Relaxed structures from a DFT study of Co on Mo's site in MoS2 (R3m)

They can include metastable forms and reference structures, such as a clean host or a free molecule. Learned potentials proposed many of the starting structures, and made any amorphous part.

A periodic cell (CoMo15S32, charge -3, net moment 2 μB), relaxed in DD-RSH-CAM with forces of up to 0.15 eV/Å left:
48
Lattice="6.3508 -3.6667 -6.1949 0 7.3333 -6.1949 6.3508 3.6667 6.1949" pbc="T T T"
S 6.328 -1.72 -7.728
S 4.757 0.957 -7.742
S 7.928 0.961 -7.732
S 3.201 3.642 -7.738
S 6.349 3.673 -7.73
S 9.5 3.66 -7.731
S 1.674 6.33 -7.748
S 4.784 6.397 -7.73
S 7.914 6.408 -7.725
S 11.065 6.385 -7.714
Mo 4.72 -0.833 -6.19
Mo 7.905 -0.833 -6.185
Mo 3.194 1.842 -6.19
Mo 9.5 1.849 -6.184
Mo 6.342 1.855 -6.189
Mo 11.075 4.531 -6.187
Mo 4.772 4.572 -6.188
Mo 7.925 4.579 -6.186
Mo 3.224 7.271 -6.187
Mo 6.34 7.313 -6.182
Mo 9.46 7.327 -6.187
S 6.32 -1.727 -4.661
S 11.106 6.407 -4.693
S 4.758 0.957 -4.635
S 7.926 0.962 -4.637
S 3.201 3.64 -4.639
S 6.349 3.671 -4.646
S 9.504 3.662 -4.638
S 1.661 6.328 -4.641
S 4.781 6.394 -4.637
S 7.92 6.407 -4.641
S 3.127 1.809 -1.501
S 6.33 1.823 -1.513
S 9.52 1.827 -1.516
S 4.742 4.574 -1.516
S 7.932 4.579 -1.517
S 6.338 7.325 -1.515
Co 0.095 -0.012 -0.032
Mo 4.734 2.736 0.013
Mo 7.929 2.742 0.011
Mo 6.337 5.487 0.013
Mo 7.979 8.166 0.006
S 3.123 1.806 1.52
S 6.331 1.825 1.54
S 9.526 1.826 1.53
S 4.741 4.572 1.544
S 7.936 4.58 1.541
S 6.341 7.33 1.529

A periodic cell (CoMo15S32, charge -1), relaxed in DD-RSH-CAM with forces of up to 0.12 eV/Å left:
48
Lattice="6.3508 -3.6667 -6.1949 0 7.3333 -6.1949 6.3508 3.6667 6.1949" pbc="T T T"
S 4.763 0.965 -7.753
S 6.363 3.696 -7.733
S 9.551 3.697 -7.691
S 7.992 6.409 -7.677
S 11.297 6.482 -7.424
Mo 4.807 -0.853 -6.226
Mo 3.184 1.844 -6.205
Mo 9.529 1.844 -6.19
Mo 6.357 1.858 -6.216
Mo 4.758 4.594 -6.209
Mo 7.933 4.577 -6.159
Mo 6.359 7.33 -6.188
Mo 11.113 4.518 -6.08
Mo 9.527 7.251 -6.046
S 6.38 -1.814 -4.81
S 1.411 6.495 -4.843
S 7.941 0.923 -4.68
S 4.781 0.95 -4.674
S 3.166 3.685 -4.672
S 6.324 3.668 -4.659
S 4.726 6.425 -4.678
S 9.484 3.607 -4.6
S 7.868 6.386 -4.601
S 10.931 6.268 -4.456
S 0.031 2.003 -1.652
S 4.796 -0.912 -1.555
S 3.225 1.844 -1.581
S 1.617 4.667 -1.577
S 6.399 1.824 -1.529
S 9.587 1.762 -1.472
S 4.78 4.59 -1.528
S 7.951 4.554 -1.521
S 6.318 7.318 -1.508
S 9.512 7.338 -1.549
Co 0.355 0.321 -0.27
Mo 3.197 0.005 -0.058
Mo 1.628 2.818 -0.076
Mo 4.785 2.744 -0.017
Mo 7.975 2.724 0.023
Mo 6.366 5.481 0.017
Mo 7.907 8.198 -0.019
S 3.173 1.828 1.484
S 6.36 1.829 1.539
S 4.767 4.561 1.535
S 7.969 4.566 1.543
S 9.601 1.84 1.567
S 6.393 7.298 1.571
S 7.951 2.753 4.592

A periodic cell (CoMo15S32, charge -1, net moment 2 μB), relaxed in DD-RSH-CAM with forces of up to 0.15 eV/Å left:
48
Lattice="6.3508 -3.6667 -6.1949 0 7.3333 -6.1949 6.3508 3.6667 6.1949" pbc="T T T"
S 6.364 -1.699 -7.757
S 4.773 0.962 -7.737
S 7.958 0.961 -7.735
S 3.208 3.659 -7.735
S 6.365 3.675 -7.741
S 9.52 3.66 -7.736
S 1.667 6.384 -7.734
S 4.805 6.409 -7.737
S 7.922 6.408 -7.741
S 11.065 6.387 -7.74
Mo 4.782 -0.847 -6.198
Mo 7.947 -0.847 -6.194
Mo 3.19 1.841 -6.196
Mo 6.366 1.86 -6.197
Mo 1.64 4.559 -6.194
Mo 4.795 4.581 -6.195
Mo 7.937 4.583 -6.195
Mo 11.093 4.565 -6.202
Mo 3.245 7.291 -6.19
Mo 9.485 7.295 -6.197
S 4.773 0.96 -4.655
S 7.957 0.961 -4.652
S 3.21 3.656 -4.654
S 6.366 3.674 -4.651
S 9.525 3.664 -4.655
S 1.66 6.378 -4.655
S 11.086 6.402 -4.68
S 6.362 -1.703 -4.644
S 4.806 6.405 -4.644
S 7.927 6.406 -4.645
S 3.168 1.831 -1.514
S 6.361 1.836 -1.533
S 9.558 1.835 -1.52
S 4.778 4.58 -1.532
S 7.947 4.581 -1.534
S 6.366 7.344 -1.527
Mo 6.366 0.005 0.004
Co 0.029 0.065 -0.028
Mo 4.776 2.748 0.005
Mo 7.951 2.749 0.002
Mo 3.191 5.509 0.001
Mo 6.364 5.502 0.002
S 3.165 1.831 1.523
S 6.365 1.837 1.543
S 9.563 1.833 1.518
S 4.779 4.582 1.541
S 7.949 4.582 1.539
S 6.364 7.35 1.522

A periodic cell (CoMo15S32, charge -1, net moment 2 μB), relaxed in DD-RSH-CAM with forces of up to 0.37 eV/Å left:
48
Lattice="6.3508 -3.6667 -6.1949 0 7.3333 -6.1949 6.3508 3.6667 6.1949" pbc="T T T"
S 6.356 -1.75 -7.728
S 7.947 0.947 -7.741
S 4.77 0.956 -7.744
S 9.506 3.649 -7.74
S 3.211 3.652 -7.746
S 6.356 3.67 -7.744
S 1.652 6.374 -7.729
S 4.787 6.409 -7.741
S 7.913 6.407 -7.741
S 11.024 6.365 -7.748
Mo 7.947 -0.863 -6.198
Mo 4.773 -0.845 -6.197
Mo 3.188 1.838 -6.199
Mo 6.358 1.853 -6.2
Mo 1.66 4.552 -6.198
Mo 4.785 4.578 -6.2
Mo 7.926 4.578 -6.2
Mo 11.063 4.553 -6.198
Mo 3.23 7.314 -6.199
Mo 9.472 7.301 -6.199
S 6.356 -1.746 -4.663
S 7.947 0.948 -4.656
S 4.77 0.959 -4.651
S 9.504 3.647 -4.656
S 3.214 3.65 -4.65
S 6.357 3.671 -4.657
S 1.656 6.374 -4.663
S 4.788 6.408 -4.655
S 7.913 6.405 -4.654
S 11.017 6.36 -4.641
S 3.166 1.833 -1.529
S 6.358 1.836 -1.535
S 9.548 1.827 -1.523
S 4.775 4.583 -1.537
S 7.943 4.586 -1.536
S 6.354 7.356 -1.521
Mo 6.354 -0.001 -0.003
Co 12.667 0.045 0.008
Mo 4.767 2.748 -0.002
Mo 7.948 2.751 -0.001
Mo 3.179 5.5 -0.004
Mo 6.36 5.503 -0.001
S 3.166 1.831 1.522
S 6.358 1.835 1.532
S 9.548 1.825 1.518
S 4.774 4.582 1.535
S 7.944 4.585 1.534
S 6.355 7.357 1.516

A periodic cell (CoMo15S32, charge +1, net moment 2 μB), relaxed in DD-RSH-CAM with forces of up to 0.25 eV/Å left:
48
Lattice="6.3508 -3.6667 -6.1949 0 7.3333 -6.1949 6.3508 3.6667 6.1949" pbc="T T T"
S 6.352 -1.714 -7.744
S 4.756 0.959 -7.734
S 7.951 0.957 -7.734
S 3.185 3.656 -7.734
S 6.352 3.671 -7.744
S 9.519 3.654 -7.734
S 1.663 6.39 -7.741
S 4.793 6.409 -7.742
S 7.911 6.407 -7.742
S 11.037 6.386 -7.75
Mo 4.781 -0.85 -6.197
Mo 7.929 -0.854 -6.197
Mo 6.354 1.856 -6.198
Mo 1.612 4.567 -6.198
Mo 4.78 4.58 -6.199
Mo 7.927 4.579 -6.2
Mo 11.096 4.566 -6.2
Mo 3.213 7.277 -6.198
Mo 9.497 7.27 -6.202
S 6.353 -1.716 -4.651
S 4.755 0.96 -4.659
S 7.953 0.958 -4.659
S 3.188 3.656 -4.661
S 6.353 3.673 -4.655
S 9.519 3.655 -4.663
S 4.796 6.406 -4.653
S 7.913 6.405 -4.655
S 1.669 6.386 -4.649
S 11.032 6.38 -4.646
S 3.154 1.829 -1.524
S 6.354 1.836 -1.546
S 9.556 1.827 -1.524
S 4.773 4.569 -1.541
S 7.936 4.57 -1.54
S 6.351 7.329 -1.537
Co 0.036 0.031 -0.001
Mo 6.353 0.012 -0.003
Mo 4.769 2.739 -0.001
Mo 7.942 2.739 -0.001
Mo 3.19 5.5 -0.003
Mo 6.356 5.492 -0.003
Mo 9.52 5.502 -0.002
S 3.155 1.829 1.522
S 6.356 1.835 1.544
S 9.556 1.824 1.519
S 4.774 4.57 1.539
S 7.936 4.57 1.538
S 6.35 7.331 1.529

A periodic cell (CoMo15S32, charge -2, net moment 1 μB), relaxed in DD-RSH-CAM with forces of up to 0.14 eV/Å left:
48
Lattice="6.3508 -3.6667 -6.1949 0 7.3333 -6.1949 6.3508 3.6667 6.1949" pbc="T T T"
S 6.352 -1.664 -7.811
S 4.765 0.972 -7.754
S 7.955 0.993 -7.761
S 3.199 3.65 -7.751
S 1.696 6.346 -7.804
S 4.822 6.404 -7.757
S 6.368 3.683 -7.74
S 9.538 3.687 -7.705
S 7.963 6.412 -7.696
S 11.173 6.447 -7.551
Mo 4.765 -0.826 -6.209
Mo 7.948 -0.829 -6.242
Mo 3.195 1.847 -6.198
Mo 9.525 1.843 -6.19
Mo 6.357 1.861 -6.206
Mo 4.78 4.581 -6.207
Mo 7.929 4.575 -6.173
Mo 3.237 7.295 -6.245
Mo 6.354 7.334 -6.191
Mo 11.092 4.54 -6.117
Mo 9.498 7.283 -6.102
S 6.353 -1.794 -4.758
S 1.582 6.415 -4.76
S 7.939 0.941 -4.663
S 3.198 3.668 -4.656
S 6.341 3.67 -4.652
S 4.767 6.41 -4.668
S 4.778 0.964 -4.649
S 9.491 3.628 -4.619
S 7.882 6.396 -4.622
S 10.956 6.319 -4.52
S 3.182 1.84 -1.556
S 6.377 1.836 -1.53
S 9.553 1.787 -1.482
S 4.774 4.593 -1.53
S 7.946 4.577 -1.519
S 6.326 7.343 -1.505
Co 0.357 0.229 -0.182
Mo 4.771 2.75 -0.011
Mo 7.953 2.744 0.02
Mo 6.358 5.496 0.015
Mo 7.974 8.196 -0.018
S 3.155 1.821 1.485
S 6.346 1.836 1.54
S 9.567 1.84 1.55
S 4.765 4.571 1.539
S 7.956 4.585 1.544
S 6.382 7.332 1.549

A periodic cell (CoMo15S32, charge -2, net moment 3 μB), relaxed in DD-RSH-CAM with forces of up to 0.11 eV/Å left:
48
Lattice="6.3508 -3.6667 -6.1949 0 7.3333 -6.1949 6.3508 3.6667 6.1949" pbc="T T T"
S 6.371 -1.722 -7.722
S 4.779 0.968 -7.741
S 7.952 0.976 -7.743
S 3.203 3.664 -7.74
S 6.363 3.684 -7.741
S 9.524 3.664 -7.743
S 1.668 6.387 -7.733
S 4.799 6.415 -7.735
S 7.928 6.415 -7.738
S 11.06 6.383 -7.743
Mo 4.784 -0.831 -6.192
Mo 7.953 -0.816 -6.191
Mo 3.199 1.851 -6.196
Mo 6.366 1.87 -6.196
Mo 9.532 1.856 -6.195
Mo 1.626 4.542 -6.198
Mo 4.79 4.587 -6.198
Mo 7.941 4.587 -6.199
Mo 3.234 7.295 -6.193
Mo 9.498 7.295 -6.199
S 6.368 -1.716 -4.658
S 3.205 3.663 -4.653
S 6.365 3.686 -4.656
S 9.526 3.668 -4.652
S 1.667 6.383 -4.658
S 4.801 6.411 -4.653
S 7.931 6.412 -4.654
S 11.073 6.388 -4.671
S 4.778 0.972 -4.647
S 7.954 0.981 -4.643
S 3.162 1.829 -1.512
S 6.363 1.842 -1.529
S 9.569 1.829 -1.517
S 4.773 4.583 -1.528
S 7.956 4.581 -1.529
S 6.365 7.333 -1.532
Mo 6.365 0.003 0
Mo 4.771 2.749 0.004
Mo 7.961 2.746 0.002
Mo 6.366 5.498 0.001
Mo 4.752 8.207 -0.007
Co 6.356 10.977 -0.012
S 3.162 1.826 1.52
S 6.366 1.84 1.537
S 9.57 1.824 1.517
S 4.774 4.585 1.535
S 7.958 4.582 1.534
S 6.363 7.338 1.525

A periodic cell (CoMo15S32, charge -2, net moment 3 μB), relaxed in DD-RSH-CAM with forces of up to 0.20 eV/Å left:
48
Lattice="6.3508 -3.6667 -6.1949 0 7.3333 -6.1949 6.3508 3.6667 6.1949" pbc="T T T"
Co 6.357 3.666 -12.351
S 6.379 -1.729 -7.717
S 4.78 0.964 -7.745
S 7.952 0.979 -7.748
S 3.199 3.666 -7.74
S 6.362 3.682 -7.744
S 1.661 6.396 -7.721
S 4.8 6.41 -7.741
S 7.93 6.416 -7.741
S 11.074 6.391 -7.716
Mo 4.779 -0.835 -6.197
Mo 7.956 -0.808 -6.194
Mo 3.198 1.849 -6.201
Mo 6.366 1.868 -6.2
Mo 9.534 1.859 -6.201
Mo 1.617 4.537 -6.193
Mo 4.789 4.586 -6.201
Mo 7.942 4.587 -6.204
Mo 3.242 7.289 -6.193
Mo 9.498 7.296 -6.197
S 6.376 -1.712 -4.659
S 4.777 0.969 -4.651
S 3.206 3.66 -4.655
S 6.365 3.685 -4.661
S 9.522 3.666 -4.654
S 4.807 6.407 -4.654
S 7.927 6.413 -4.661
S 7.955 0.986 -4.646
S 1.682 6.379 -4.646
S 11.042 6.372 -4.644
S 3.177 7.336 -1.55
S 3.161 1.826 -1.513
S 6.362 1.842 -1.538
S 9.569 1.829 -1.522
S 4.773 4.585 -1.534
S 7.956 4.583 -1.536
S 6.364 7.336 -1.532
Mo 6.363 0.005 -0.006
Mo 7.959 2.746 -0.005
Mo 4.773 2.751 -0.001
Mo 6.366 5.498 -0.003
Mo 4.754 8.204 0.001
S 3.167 1.826 1.516
S 6.366 1.84 1.531
S 9.564 1.826 1.513
S 4.774 4.586 1.53
S 7.957 4.58 1.528
S 6.362 7.332 1.528

A periodic cell (CoMo15S32, net moment 1 μB), relaxed in DD-RSH-CAM with forces of up to 0.35 eV/Å left:
48
Lattice="6.3508 -3.6667 -6.1949 0 7.3333 -6.1949 6.3508 3.6667 6.1949" pbc="T T T"
S 6.367 -1.709 -7.742
S 4.76 0.96 -7.736
S 7.947 0.964 -7.744
S 9.498 3.644 -7.748
S 3.186 3.658 -7.737
S 6.344 3.676 -7.742
S 1.636 6.386 -7.74
S 4.778 6.415 -7.737
S 7.911 6.401 -7.744
S 11.04 6.353 -7.739
Co 6.356 -3.572 -6.196
Mo 4.806 -0.853 -6.199
Mo 7.956 -0.843 -6.199
Mo 6.353 1.86 -6.199
Mo 11.057 4.527 -6.197
Mo 1.623 4.559 -6.195
Mo 4.77 4.585 -6.199
Mo 7.924 4.577 -6.199
Mo 3.214 7.317 -6.198
Mo 9.489 7.266 -6.203
S 6.368 -1.711 -4.656
S 4.76 0.96 -4.659
S 7.948 0.963 -4.652
S 3.191 3.656 -4.656
S 6.345 3.677 -4.657
S 11.033 6.349 -4.654
S 4.78 6.413 -4.657
S 7.914 6.401 -4.653
S 9.496 3.642 -4.647
S 1.643 6.383 -4.648
S 3.175 1.83 -1.53
S 6.365 1.834 -1.538
S 9.569 1.81 -1.524
S 4.773 4.578 -1.537
S 7.941 4.57 -1.538
S 6.354 7.336 -1.526
Mo 6.357 0.001 -0.002
Mo 4.774 2.747 -0.001
Mo 7.962 2.736 -0.002
Mo 3.179 5.502 -0.003
Mo 6.358 5.489 0
Mo 9.524 5.504 -0.003
S 3.174 1.831 1.525
S 6.367 1.833 1.535
S 9.571 1.807 1.514
S 4.773 4.577 1.536
S 7.944 4.567 1.537
S 6.354 7.338 1.524

A periodic cell (CoMo15S32, charge +1, net moment 2 μB), relaxed in HSE06:
48
Lattice="6.3508 -3.6667 -6.1949 0 7.3333 -6.1949 6.3508 3.6667 6.1949" pbc="T T T"
S 6.355 -1.758 -7.733
S 4.76 0.948 -7.731
S 7.948 0.948 -7.731
S 3.182 3.663 -7.732
S 6.352 3.674 -7.742
S 9.523 3.661 -7.733
S 1.616 6.409 -7.723
S 4.781 6.411 -7.74
S 7.923 6.41 -7.741
S 11.089 6.407 -7.725
Co 6.361 -3.643 -6.197
Mo 4.787 -0.875 -6.197
Mo 7.925 -0.875 -6.197
Mo 6.354 1.855 -6.198
Mo 1.604 4.58 -6.197
Mo 4.775 4.582 -6.198
Mo 7.933 4.582 -6.199
Mo 11.104 4.577 -6.199
Mo 3.194 7.289 -6.197
Mo 9.513 7.285 -6.2
S 6.355 -1.762 -4.664
S 4.76 0.948 -4.663
S 7.949 0.948 -4.663
S 3.185 3.662 -4.662
S 6.354 3.675 -4.655
S 9.523 3.661 -4.663
S 1.622 6.404 -4.665
S 4.784 6.41 -4.654
S 7.924 6.409 -4.655
S 11.083 6.402 -4.666
S 3.157 1.826 -1.528
S 6.355 1.835 -1.545
S 9.553 1.824 -1.529
S 4.772 4.572 -1.542
S 7.937 4.572 -1.542
S 6.353 7.333 -1.539
Mo 6.354 0.01 -0.003
Mo 4.766 2.74 -0.002
Mo 7.946 2.74 -0.003
Mo 3.192 5.5 -0.004
Mo 6.356 5.493 -0.003
Mo 9.517 5.501 -0.003
S 3.159 1.827 1.525
S 6.356 1.834 1.541
S 9.553 1.823 1.523
S 4.773 4.572 1.538
S 7.937 4.571 1.538
S 6.353 7.333 1.533

A periodic cell (CoMo15S32, net moment 3 μB), relaxed in HSE06:
48
Lattice="6.3508 -3.6667 -6.1949 0 7.3333 -6.1949 6.3508 3.6667 6.1949" pbc="T T T"
S 6.367 -1.729 -7.732
S 4.775 0.965 -7.733
S 7.96 0.958 -7.733
S 3.189 3.671 -7.736
S 6.359 3.683 -7.74
S 1.587 6.419 -7.705
S 4.776 6.422 -7.731
S 7.934 6.41 -7.736
S 11.104 6.402 -7.722
Co 6.347 -3.584 -6.188
Mo 4.815 -0.854 -6.197
Mo 7.955 -0.861 -6.194
Mo 3.184 1.844 -6.196
Mo 6.367 1.866 -6.196
Mo 1.604 4.571 -6.196
Mo 4.778 4.588 -6.197
Mo 7.943 4.583 -6.198
Mo 3.186 7.311 -6.192
Mo 9.531 7.273 -6.2
S 6.367 -1.725 -4.654
S 4.775 0.965 -4.658
S 7.961 0.96 -4.657
S 3.191 3.67 -4.656
S 6.361 3.684 -4.654
S 9.535 3.664 -4.659
S 1.591 6.413 -4.678
S 4.78 6.418 -4.658
S 7.937 6.408 -4.657
S 11.104 6.401 -4.675
S 3.172 1.838 -1.527
S 6.374 1.837 -1.541
S 9.581 1.821 -1.521
S 4.785 4.574 -1.538
S 7.958 4.572 -1.539
S 3.182 7.328 -1.541
S 6.366 7.322 -1.539
Mo 6.365 0.013 -0.001
Mo 4.783 2.743 0.001
Mo 7.968 2.741 0
Mo 3.2 5.504 -0.002
Mo 6.374 5.489 -0.001
Mo 4.776 8.215 -0.005
S 3.174 1.84 1.532
S 6.377 1.836 1.541
S 9.581 1.818 1.518
S 4.786 4.575 1.539
S 7.959 4.571 1.539
S 6.364 7.324 1.534

A periodic cell (CoMo15S32, charge -1, net moment 4 μB), relaxed in HSE06:
48
Lattice="6.3508 -3.6667 -6.1949 0 7.3333 -6.1949 6.3508 3.6667 6.1949" pbc="T T T"
S 6.336 -1.769 -7.72
S 7.942 0.944 -7.736
S 4.765 0.952 -7.744
S 3.2 3.654 -7.744
S 6.358 3.674 -7.743
S 9.523 3.665 -7.735
S 1.624 6.377 -7.72
S 4.78 6.41 -7.738
S 7.931 6.415 -7.736
S 11.101 6.414 -7.715
Mo 4.761 -0.858 -6.198
Mo 7.919 -0.877 -6.199
Mo 3.183 1.838 -6.199
Mo 6.353 1.853 -6.2
Mo 1.634 4.554 -6.198
Mo 4.779 4.577 -6.201
Mo 7.935 4.583 -6.2
Mo 11.1 4.567 -6.197
Mo 3.201 7.296 -6.199
Mo 9.497 7.32 -6.196
S 6.337 -1.769 -4.675
S 7.942 0.944 -4.66
S 4.766 0.953 -4.653
S 3.203 3.652 -4.653
S 6.359 3.674 -4.658
S 9.521 3.664 -4.661
S 1.63 6.373 -4.67
S 4.781 6.408 -4.659
S 7.929 6.412 -4.658
S 11.096 6.41 -4.673
S 3.148 1.825 -1.53
S 6.348 1.835 -1.537
S 9.539 1.831 -1.528
S 4.766 4.577 -1.535
S 7.939 4.582 -1.535
S 6.353 7.342 -1.53
Co 0.05 0.012 0.002
Mo 6.352 0.002 -0.003
Mo 4.753 2.74 -0.002
Mo 7.941 2.748 -0.001
Mo 3.18 5.503 -0.004
Mo 6.354 5.499 -0.001
S 3.149 1.823 1.524
S 6.348 1.834 1.534
S 9.539 1.832 1.525
S 4.766 4.576 1.533
S 7.941 4.582 1.534
S 6.354 7.342 1.526

A periodic cell (CoMo15S32, charge -3, net moment 2 μB), relaxed in HSE06 with forces of up to 0.13 eV/Å left:
48
Lattice="6.3508 -3.6667 -6.1949 0 7.3333 -6.1949 6.3508 3.6667 6.1949" pbc="T T T"
S 6.33 -1.742 -7.708
S 4.757 0.952 -7.743
S 7.926 0.956 -7.734
S 3.196 3.644 -7.738
S 6.348 3.671 -7.731
S 9.503 3.662 -7.733
S 1.66 6.342 -7.73
S 4.78 6.398 -7.729
S 7.918 6.407 -7.729
S 11.09 6.402 -7.7
Mo 4.719 -0.841 -6.189
Mo 7.912 -0.841 -6.187
Mo 3.195 1.842 -6.189
Mo 9.498 1.848 -6.187
Mo 6.342 1.851 -6.19
Mo 11.076 4.527 -6.189
Mo 4.771 4.571 -6.189
Mo 7.925 4.578 -6.188
Mo 3.215 7.28 -6.188
Mo 6.342 7.311 -6.185
Mo 9.458 7.331 -6.188
S 6.329 -1.744 -4.671
S 11.109 6.411 -4.696
S 4.757 0.95 -4.636
S 7.924 0.957 -4.639
S 3.195 3.643 -4.64
S 6.347 3.67 -4.649
S 9.503 3.662 -4.64
S 1.658 6.341 -4.65
S 4.778 6.395 -4.644
S 7.92 6.406 -4.642
S 3.129 1.813 -1.507
S 6.33 1.825 -1.516
S 9.517 1.829 -1.516
S 4.743 4.574 -1.516
S 7.932 4.58 -1.518
S 6.338 7.326 -1.515
Co 0.101 -0.01 -0.015
Mo 4.736 2.736 0.011
Mo 7.927 2.742 0.011
Mo 6.337 5.489 0.012
Mo 7.974 8.172 0.006
S 3.127 1.81 1.525
S 6.331 1.825 1.54
S 9.523 1.826 1.532
S 4.742 4.573 1.541
S 7.936 4.58 1.539
S 6.34 7.33 1.531

A periodic cell (CoMo15S32, charge +1), relaxed in DD-RSH-CAM:
48
Lattice="6.3508 -3.6667 -6.1949 0 7.3333 -6.1949 6.3508 3.6667 6.1949" pbc="T T T"
S 6.352 -1.772 -7.705
S 4.76 0.96 -7.735
S 7.944 0.96 -7.735
S 6.351 3.688 -7.726
S 4.749 6.407 -7.737
S 7.954 6.406 -7.737
Co 6.352 -3.487 -6.199
Mo 4.775 -0.86 -6.202
Mo 7.931 -0.86 -6.203
Mo 6.352 1.858 -6.196
Mo 4.745 4.587 -6.198
Mo 7.96 4.587 -6.198
Mo 3.169 7.298 -6.198
Mo 9.536 7.297 -6.199
S 1.44 6.461 -4.762
S 11.264 6.461 -4.761
S 6.353 -1.771 -4.699
S 4.76 0.955 -4.659
S 7.945 0.955 -4.66
S 3.157 3.67 -4.65
S 6.352 3.689 -4.665
S 9.547 3.67 -4.651
S 4.749 6.407 -4.66
S 7.956 6.407 -4.661
S 3.194 7.334 -1.551
S 6.352 7.261 -1.556
S 9.509 7.334 -1.551
S 3.147 1.814 -1.537
S 6.352 1.822 -1.541
S 9.557 1.814 -1.537
S 4.755 4.552 -1.539
S 7.948 4.552 -1.539
S 4.91 10.125 -1.441
S 7.794 10.125 -1.441
Mo 6.353 -0.002 -0.004
Mo 4.752 2.721 -0.004
Mo 7.953 2.721 -0.004
Mo 3.186 5.508 -0.002
Mo 6.353 5.451 -0.002
Mo 9.519 5.508 -0.002
Mo 4.813 8.168 -0.005
Mo 7.892 8.168 -0.005
S 3.147 1.817 1.529
S 6.353 1.821 1.532
S 9.558 1.816 1.528
S 4.755 4.55 1.534
S 7.949 4.55 1.534
S 6.352 7.263 1.548

A periodic cell (CoMo15S32, charge +1), relaxed in DD-RSH-CAM:
48
Lattice="6.3508 -3.6667 -6.1949 0 7.3333 -6.1949 6.3508 3.6667 6.1949" pbc="T T T"
S 6.353 -1.684 -7.751
S 3.196 3.654 -7.751
S 9.505 3.653 -7.752
S 4.754 0.967 -7.738
S 7.95 0.968 -7.738
S 6.351 3.684 -7.736
S 1.588 6.377 -7.7
S 4.776 6.411 -7.746
S 7.926 6.41 -7.746
S 11.112 6.375 -7.704
Co 6.351 -3.561 -6.197
Mo 4.781 -0.848 -6.199
Mo 7.928 -0.848 -6.199
Mo 6.352 1.862 -6.198
Mo 4.765 4.591 -6.199
Mo 7.939 4.591 -6.199
Mo 3.216 7.306 -6.199
Mo 9.49 7.301 -6.2
S 4.753 0.967 -4.656
S 7.952 0.967 -4.657
S 6.352 3.685 -4.661
S 1.59 6.374 -4.696
S 11.11 6.37 -4.692
S 6.354 -1.685 -4.648
S 3.195 3.655 -4.646
S 9.509 3.654 -4.647
S 4.778 6.41 -4.649
S 7.926 6.409 -4.65
S 3.155 1.819 -1.533
S 6.353 1.832 -1.542
S 9.551 1.818 -1.532
S 4.764 4.561 -1.54
S 7.94 4.561 -1.54
S 6.351 7.299 -1.535
Mo 6.353 0.001 -0.004
Mo 4.755 2.733 -0.004
Mo 7.953 2.732 -0.004
Mo 3.185 5.504 -0.004
Mo 6.353 5.469 -0.003
Mo 9.52 5.505 -0.003
Mo 4.729 8.18 -0.007
Mo 7.975 8.18 -0.006
S 3.158 1.821 1.526
S 6.354 1.83 1.533
S 9.55 1.819 1.525
S 4.765 4.561 1.536
S 7.94 4.56 1.536
S 6.351 7.304 1.523

A periodic cell (CoMo15S32, net moment 3 μB), relaxed in DD-RSH-CAM with forces of up to 0.29 eV/Å left:
48
Lattice="6.3508 -3.6667 -6.1949 0 7.3333 -6.1949 6.3508 3.6667 6.1949" pbc="T T T"
S 6.363 -1.697 -7.741
S 4.775 0.977 -7.736
S 7.962 0.961 -7.734
S 3.196 3.67 -7.735
S 6.357 3.683 -7.742
S 9.52 3.651 -7.737
S 1.623 6.401 -7.722
S 7.914 6.405 -7.744
S 11.037 6.369 -7.747
Co 6.334 -3.646 -6.182
Mo 7.971 -0.851 -6.193
Mo 4.821 -0.833 -6.199
Mo 3.188 1.847 -6.196
Mo 6.367 1.869 -6.196
Mo 1.626 4.573 -6.194
Mo 4.783 4.588 -6.197
Mo 7.934 4.583 -6.199
Mo 3.206 7.324 -6.19
Mo 9.498 7.257 -6.206
S 4.774 0.975 -4.656
S 7.963 0.964 -4.654
S 3.2 3.667 -4.655
S 6.359 3.684 -4.652
S 9.523 3.655 -4.658
S 1.634 6.391 -4.654
S 4.789 6.423 -4.658
S 7.922 6.405 -4.652
S 11.046 6.374 -4.661
S 6.363 -1.696 -4.647
S 4.782 -0.907 -1.534
S 3.184 1.848 -1.525
S 6.38 1.84 -1.54
S 9.587 1.818 -1.519
S 4.792 4.579 -1.536
S 7.959 4.574 -1.538
S 6.371 7.33 -1.534
Mo 6.369 0.015 -0.001
Mo 4.792 2.748 0.002
Mo 7.97 2.744 -0.001
Mo 3.198 5.503 -0.001
Mo 6.378 5.494 0
Mo 4.752 8.206 -0.007
S 6.385 1.839 1.542
S 9.59 1.813 1.509
S 3.185 1.85 1.531
S 4.793 4.58 1.539
S 7.961 4.572 1.54
S 6.367 7.334 1.529

A periodic cell (CoMo15S32, charge -1, net moment 4 μB), relaxed in DD-RSH-CAM with forces of up to 0.17 eV/Å left:
48
Lattice="6.3508 -3.6667 -6.1949 0 7.3333 -6.1949 6.3508 3.6667 6.1949" pbc="T T T"
S 6.336 -1.729 -7.734
S 4.766 0.961 -7.746
S 7.944 0.95 -7.738
S 3.209 3.649 -7.747
S 6.357 3.674 -7.744
S 9.511 3.655 -7.738
S 1.657 6.355 -7.733
S 4.786 6.411 -7.738
S 7.917 6.409 -7.741
S 11.047 6.383 -7.737
Mo 7.932 -0.863 -6.198
Mo 4.769 -0.839 -6.198
Mo 3.187 1.84 -6.199
Mo 6.354 1.857 -6.2
Mo 1.657 4.551 -6.198
Mo 4.782 4.576 -6.2
Mo 7.929 4.581 -6.199
Mo 11.073 4.557 -6.197
Mo 3.218 7.303 -6.199
Mo 9.473 7.306 -6.197
S 6.337 -1.731 -4.663
S 7.945 0.95 -4.658
S 6.357 3.674 -4.657
S 9.509 3.653 -4.657
S 1.661 6.353 -4.659
S 4.787 6.409 -4.658
S 7.915 6.407 -4.652
S 11.042 6.38 -4.653
S 4.766 0.962 -4.65
S 3.212 3.647 -4.65
S 3.153 1.831 -1.529
S 6.353 1.835 -1.535
S 9.545 1.827 -1.522
S 4.771 4.579 -1.535
S 7.941 4.583 -1.535
S 6.352 7.35 -1.523
Co 0.048 0.003 0
Mo 6.353 -0.001 -0.003
Mo 4.758 2.742 -0.002
Mo 7.945 2.749 -0.001
Mo 3.178 5.502 -0.003
Mo 6.356 5.502 -0.001
S 3.154 1.83 1.522
S 6.352 1.835 1.532
S 9.547 1.828 1.518
S 4.771 4.577 1.533
S 7.942 4.583 1.534
S 6.353 7.352 1.517
